Computed values

Formula; Symmetry; Case; Theory; Remark; Result; experimental value
CsCl-type TiAu; -; at 7.5 GPa; GGA-PBEsol; -; "electronic density of states near the Fermi level (within about 0.2 eV) 1.513 states/eV per atom; average electron speed at the Fermi level 2.866 10⁵ m/s; DOS spin polarization near E_F 16.67 %; highest spin magnetic moment among all atomic sites 0.313 μ_B"; TiAu (orthorhombic Pmma) at ambient pressure: ordered moment = 0.15 μB (for Ti, neutron diffraction)
Mg2Hg2ZnTe5; I-4m2; -; r²SCAN; -; direction-averaged hole mass m_h (harmonic mean) 0.246 m_0; -
Ba2In2O5; Ima2; +2% uniaxial strain along [010], other dimensions held; GGA-PBEsol; doubtful; direction-averaged hole mass m_h (harmonic mean) 0.759 m_0; -
Pd2Cu13; P-1; -; r²SCAN; -; maximum distance from Cu to its first-shell neighbors 2.695 angstrom; -
InPtAu6; I4/mmm; -; r2SCAN+rVV10; -; electronic density of states near the Fermi level (within about 0.2 eV) 0.285 states/eV per atom; -
NaInGa4Se8; P-42m; on the lattice of CuInGa4Se8; PBEsol0; -; calculated minimum direct band gap 2.372 eV; -
NbSi5CGe5; P3m1; -; GGA-PBEsol; -; electronic density of states near the Fermi level (within about 0.4 eV) 0.430 states/eV per atom; -
MoRuCo; P6_3/mmc; on the lattice of TaRuCo; LAK; -; "DOS spin polarization near E_F -13.60 %; highest spin magnetic moment among all atomic sites 1.576 μ_B"; -
TiCoCuZn; F-43m; -; GGA-PBEsol; -; net magnetization 0.1 μ_B/atom; -
ZnCdO4; P2_1/c; -; SCAN+rVV10; -; volume per atom 11 Å^3/atom; -
TiRh2Al5; Cm; on the lattice of TiNi2Al5; GGA-PBEsol; -; calculated E_g 0.0 eV; -
Y4Pt4GaSn; P4/mnc; -; PET-OMAD-S (machine-learned potential); -; "polycrystalline transverse sound velocity 1.726 km s⁻¹; θ_D from the mean sound velocity 210.1 K"; -
MgZnGaAl2; I4mm; -; DFT-LDA; -; electronic density of states near the Fermi level (within about 0.2 eV) 0.238 states/eV per atom; -
BaSrCa2Zn4Sn4; C2/m; -; r²SCAN; -; volume per atom 27 Å^3/atom; -
Sr3NiO4; R-3c; -; GGA-PBEsol; -; formation energy per atom -2.3 eV/atom; -
Zr3Pt2Ni; P2_1/m; -; r²SCAN; -; formation energy per atom -0.9 eV/atom; -